Calculated properties

Task: estimate the DFT-PBEsol result for HfMoN2 in P-3m1 (remark: doubtful).
Answer: density of states within about 0.2 eV of the Fermi level 0.267 states/eV per atom and mean Fermi velocity 3.596 10⁵ m/s

Task: estimate the DFT-PBE result for cubic perovskite BaFeO$_3$ (spins antiparallel between neighbouring (110) planes).
Answer: net magnetic moment 0.0 μB per atom
In the lab, BaFeO3 (cubic perovskite, Pm-3m) shows a saturation moment per atom of 0.7 μB (powder, in a saturating field, magnetisation).

Task: estimate the PET-OMAD-S (machine-learned potential) result for Ti$_5$Pt$_3$Si$_8$ in Pm.
Answer: volume 14 Å³ per atom

Q: What does hybrid DFT (HSE06) give for PbBaZr$_2$O$_6$ in P4/mmm?
A: The calculated band gap is 4.6 eV.

Task: estimate the DFT (r2SCAN) result for Ru$_2$NiSi$_6$ in Immm (remark: doubtful: it includes the strain energy of another functional's geometry).
Answer: formation energy -0.4 eV per atom

Task: estimate the CHGNet 0.3.0+D3(BJ) (machine-learned potential) result for aluminum antimonide in F-43m.
Answer: Vickers hardness (empirical estimate) 0.255 GPa, longitudinal speed of sound in a polycrystal 3.629 km/s, transverse speed of sound in a polycrystal 0.627 km/s and elastic Debye temperature 69.66 K
In the lab, it shows a Knoop hardness of 4 GPa, a longitudinal speed of sound of 4.85 km/s (298 K), a transverse speed of sound of 2.84 km/s and a Debye temperature of 292 K (referred to 0 K).

Task: estimate the PW91 result for ZrMoN$_2$ in P-3m1.
Answer: density of states within about 0.2 eV of the Fermi level 0.312 states/eV per atom and mean Fermi velocity 3.627 10⁵ m/s

Task: estimate the DFT-PBE result for half-Heusler LiZnAs in F-43m.
Answer: mean electron effective mass 0.04 electron masses

Task: estimate the DFT-PBE result for GST124 in I-4m2.
Answer: volume 32 Å³ per atom

Q: What does optB88-vdW give for high quartz (silica) (-2.4% (10-10) biaxial strain)?
A: The volume is 14 Å³ per atom.
Measurements on unstrained SiO2 (P6222) find a volume of 13.23 Å³/atom (diffraction).

Task: estimate the DFT (LDA) result for SnGe$_3$ in C2/m.
Answer: formation energy 0.0 eV per atom

Q: What does DFT-PBE give for LuBiAl$_2$O$_6$ in R3 (-1.2% (0001) biaxial strain)?
A: The lattice constant a is 5.278 Å, the lattice constant c is 13.30 Å, the density is 8.293 g/cm³, the mean distance to the nearest neighbour is 1.972 Å, the shortest distance from Al to its first shell of neighbours is 1.877 Å and the longest distance from Al to its first shell of neighbours is 1.970 Å.

Q: What does DFT-PBE give for a 2D sheet of platinum disulfide (isotropic in-plane strain of +2.4%) (remark: without LO-TO splitting)?
A: The highest zone-center phonon frequency is 316 cm⁻¹.

Task: estimate the rigid-ion Morse (force field) result for tetragonal BaTiO3 in P4mm (-1% uniaxial strain along [001]) (remark: doubtful; without LO-TO splitting).
Answer: highest zone-center phonon frequency 651 cm⁻¹
Experiment gives unstrained BaTiO3 (P4mm) a highest zone-centre phonon of 515 cm⁻¹ (single crystal, Raman).

Q: What does DFT (r2SCAN) give for CeIr$_5$ in P6/mmm (at a pressure of 15 GPa)?
A: The lattice constant a is 5.160 Å, the lattice constant c is 4.281 Å, the density is 18.53 g/cm³, the mean distance to the nearest neighbour is 2.656 Å, the shortest distance from Ir to its first shell of neighbours is 2.580 Å and the longest distance from Ir to its first shell of neighbours is 2.608 Å.
As measured, CeIr5 (P6/mmm) at ambient pressure has a = 5.282, c = 4.328 Å (diffraction).

Task: estimate the DFT-PBEsol result for MoSi2-type Au$_2$Al (at a pressure of 16 GPa).
Answer: change in volume -7.991 %

Task: estimate the DFT-PBEsol result for lanthanum yttrium oxide in P3m1 (uniaxially strained by -0.75% along [0001]).
Answer: mean electron effective mass 0.98 electron masses

Task: estimate the MACE-MPA-0 (machine-learned potential) result for Ga$_2$Al$_2$AsSb$_3$ in P-4m2.
Answer: formation energy -0.2 eV per atom

Task: estimate the rVV10 result for SnGe7SSe7 in Pm.
Answer: volume 25 Å³ per atom

Task: estimate the DFT (r2SCAN) result for RbSbF6 in R-3 (remark: without LO-TO splitting).
Answer: highest zone-center phonon frequency 638 cm⁻¹

Task: estimate the AM05 result for Ni$_4$Al$_2$BiSb in Pm (uniaxially strained by +0.5% along [001]).
Answer: density of states within about 0.2 eV of the Fermi level 0.484 states/eV per atom, energy relative to the unstrained cell 0.100 meV/atom and uniaxial stress, positive in tension 0.378 GPa

Task: estimate the MACE-MPA-0 (machine-learned potential) result for GdNi in Cmcm (uniaxially strained by -3.6% along [001], zero transverse strain).
Answer: energy relative to the unstrained cell 8.468 meV/atom and uniaxial stress, positive in tension -3.716 GPa

Task: estimate the DFT (LDA) result for AgCu$_2$In in P4/mmm.
Answer: lowest optical phonon at the zone centre (negative if imaginary) 56.40 cm⁻¹

Q: What does DFT-PBEsol give for ScAlO3 in Cm?
A: The lattice constant a is 12.52 Å, the lattice constant b is 3.110 Å, the lattice constant c is 5.914 Å, the density is 3.582 g/cm³, the mean distance to the nearest neighbour is 1.866 Å and the β of the conventional cell is 104.9 °.
Experimentally, ScAlO3 (perovskite, Pnma) has a density of 4.28 g/cm³.